When Zn₆ScY in P4/mmm, tetragonal is calculated with PET-MAD-S 1.6 (machine-learned potential), the bulk modulus K is 72 GPa.

We ran PET-MAD-S 1.6+D3(BJ) (machine-learned potential) on AlWO₄ in C2/m, monoclinic and found that its cell volume per atom is 9.8 Å3/atom. When it is measured, the volume is 9.78 Å³/atom (diffraction).

When Bi₃PtRh₄La₂ in P4̄m2, tetragonal is calculated with MACE-MPA-0 (machine-learned potential), the bulk modulus K is 92 GPa.

We ran PBEsol on Cr₂FeSrO₈ in P3̄m1, trigonal and found that its formation energy per atom is -2.00 eV atom⁻¹.